We ran DFT (PBEsol) on Gd<sub>2</sub>InPd<sub>6</sub> (P-3m1, #164) and found that its elastic tensor component C<sub>33</sub> is 143.3 GPa, its elastic tensor component C<sub>44</sub> is 11.17 GPa, its highest spin moment of any atom is 6.938 Bohr magnetons, its ν<sub>H</sub> is 0.404, its polycrystalline longitudinal elastic wave velocity v<sub>l</sub> is 3.792 km/s and its polycrystalline transverse sound velocity is 1.520 km/s.
When Cd<sub>2</sub>CuHgTe<sub>4</sub> (Pmm2, #25) is calculated with MACE-MPA-0 (machine-learned potential), the modulus of rigidity (Hill average) is 12.24 GPa, the E<sub>Hill</sub> is 33.16 GPa, the highest zone-center phonon frequency of the computed cell is 141.8 cm-1, the ν<sub>H</sub> is 0.355, the polycrystalline longitudinal elastic wave velocity v<sub>l</sub> is 2.991 km/s and the polycrystalline transverse sound velocity is 1.419 km/s.
When Br<sub>2</sub>FeI<sub>2</sub>Li (C2, #5) (biaxially strained by +1.5% in the (001) plane) is calculated with HSEsol, the magnetization M is 0.00 μB/atom.
We ran DFT (PBEsol) on AmO<sub>2</sub> (americium dioxide) (I4<sub>1</sub>/amd, #141) and found that its a is 4.250 Å, its cell parameter along the c axis is 11.01 Å, its mass density is 9.187 g/cc and its average nearest-neighbor distance is 2.189 Å. Experimentally, AmO2 (Fm-3m) has a density of 11.68 g/cm³.
When O<sub>3</sub>PbPt (Cmcm, #63) is calculated with GLLB-SC, the electron effective mass m* is 1.21 m0.
When monoclinic ZrO2 (P21/c) is calculated with r2SCAN meta-GGA, the V/N is 11.8 A^3/atom. When it is measured, the volume is 11.72 Å³/atom (diffraction).
When Cd<sub>3</sub>Se<sub>4</sub>Sn (Cmmm, #65) is calculated with r2SCAN meta-GGA, the mass density is 6.674 g/cc and the average nearest-neighbor distance is 2.854 Å.
We ran PET-MAD-S 1.6 (machine-learned potential) on BaPtSn (P2<sub>1</sub>3, #198) and found that its modulus of rigidity (Hill average) is 16.83 GPa, its E<sub>Hill</sub> is 46.09 GPa, its elastic tensor component C<sub>11</sub> is 79.61 GPa, its elastic tensor component C<sub>12</sub> is 48.67 GPa, its elastic tensor component C<sub>44</sub> is 17.80 GPa and its ν<sub>H</sub> is 0.370.
When GeZn<sub>3</sub> (Immm, #71) is calculated with vdW-DF (remark: doubtful: it includes the strain energy of another functional's geometry), the E<sub>form</sub> is 0.19 eV/atom.
When Al<sub>2</sub>Ga<sub>2</sub>P<sub>3</sub>Sb (R3m, #160) is calculated with r2SCAN meta-GGA, the harmonic mean of the directional hole effective masses is 0.271 m0, the modulus of rigidity (Hill average) is 46.70 GPa, the E<sub>Hill</sub> is 116.3 GPa, the elastic tensor component C<sub>11</sub> is 145.1 GPa and the elastic tensor component C<sub>12</sub> is 43.38 GPa.
We ran HSE06 hybrid DFT on BaCuGaPd (R3m, #160) and found that its calculated energy band gap is 0.00 eV.
When Mn2HfZr2S8 (C2/m) is calculated with PBEsol+DMFT, the largest persistent d-electron local moment in the paramagnet is 4.385 Bohr magnetons and the maximum instantaneous local moment of a d shell is 4.442 Bohr magnetons.
We ran DFT-LDA on Mg2Cd2S2TeSe (Pm) and found that its V/N is 25.8 A^3/atom.
We ran MACE-MPA-0 (machine-learned potential) on Mn<sub>2</sub>W (Fd-3m, #227) and found that its polycrystalline longitudinal elastic wave velocity v<sub>l</sub> is 4.870 km/s, its polycrystalline transverse sound velocity is 2.465 km/s and its Debye temperature from elastic constants is 353.6 K.
We ran r2SCAN meta-GGA on CrNi<sub>9</sub>Sc<sub>2</sub> (P4/mmm, #123) (lattice parameters set to Sc<sub>2</sub>CrPt<sub>9</sub> values) and found that its average nearest-neighbor distance is 2.751 Å and its ⟨d⟩ from the Ni site to its 12 NNs is 2.800 Å.
We ran r2SCAN meta-GGA on Cu<sub>4</sub>ScZr<sub>3</sub> (P4/mmm, #123) and found that its V/N is 17.2 A^3/atom.
When AlCeNi (P-62m, #189) (lattice parameters set to CeNiCd values) is calculated with HSE06 hybrid DFT (remark: doubtful: the average over energy may be far from the value at the Fermi level itself, and can even change the other way), the density of states within about 0.2 eV of the Fermi energy is 0.556 states/eV per atom.
We ran HSE06+D3 on Se2S (C2) (remark: doubtful: it relaxed to a cell whose proportions differ from the given one's by over 8%) and found that its calculated min. direct gap is 2.869 eV, its modulus of rigidity (Hill average) is 7.05 GPa, its E<sub>Hill</sub> is 17.48 GPa and its ν<sub>H</sub> is 0.240.
We ran TM on BaBiHgK (F-43m, #216) and found that its electron effective mass m* is 0.18 m0.
We ran SevenNet-l3i5 (machine-learned potential) on AsCl<sub>4</sub>Rb (C2, #5) (remark: doubtful: it relaxed to a cell whose proportions differ from the given one's by over 8%) and found that its wavenumber of the lowest-lying optical phonon at the Brillouin zone centre (negative if imaginary) is 31.87 cm-1.
We ran v2-sregTM on Hf<sub>2</sub>Se<sub>4</sub>Te<sub>2</sub>V (C2/m, #12) and found that its density of states within about 0.2 eV of the Fermi energy is 0.358 states/eV per atom, its spin polarization P close to the Fermi level is 51.23 % and its highest spin moment of any atom is 1.508 Bohr magnetons.
When Ge<sub>4</sub>Pt<sub>2</sub>Ta<sub>3</sub>Zr (Cm, #8) is calculated with r2SCAN meta-GGA, the V/N is 16.8 A^3/atom.
When B6As5Sb (Cm) is calculated with HSE06 hybrid DFT, the calculated min. direct gap is 1.724 eV.
We ran DFT (PBEsol) on B<sub>6</sub>Co<sub>21</sub>Mn<sub>2</sub> (Fm-3m, #225) (at 6 gigapascals) and found that its magnetization M is 0.80 μB/atom.
When Ca2AlBiO6 (Fm-3m) is calculated with SCAN0, the calculated energy band gap is 3.50 eV.
We ran optPBE-vdW on HfMo<sub>2</sub>V<sub>8</sub>W (P3m1, #156) (at 10 gigapascals) and found that its density of states within about 0.4 eV of the Fermi energy is 0.799 states/eV per atom.
When NiPtRu<sub>2</sub>Si<sub>4</sub> (Amm2, #38) is calculated with r2SCAN meta-GGA, the V/N is 13.0 A^3/atom.
When AsBiCdO<sub>5</sub> (P-1, #2) (+3% biaxial (001) strain at constant perpendicular cell length) is calculated with HSE06 hybrid DFT, the calculated energy band gap is 4.45 eV.
When MnV2Te4 (Cm) is calculated with DFT (PBEsol), the V/N is 20.8 A^3/atom.
We ran AM05 on antiperovskite InLa<sub>3</sub>N (biaxially strained by +1.5% in the (001) plane) and found that its V/N is 27.1 A^3/atom. When unstrained InLa3N (Pm-3m) is measured, the volume is 26.96 Å³/atom (diffraction).
When Sr3Ga3Si2SbO14 (P321) is calculated with SevenNet-0 (machine-learned potential), the V/N is 13.6 A^3/atom.
We ran Stillinger-Weber (force field) on CdHg<sub>3</sub>Se<sub>8</sub>Zn<sub>4</sub> (P3m1, #156) and found that its V/N is 25.2 A^3/atom.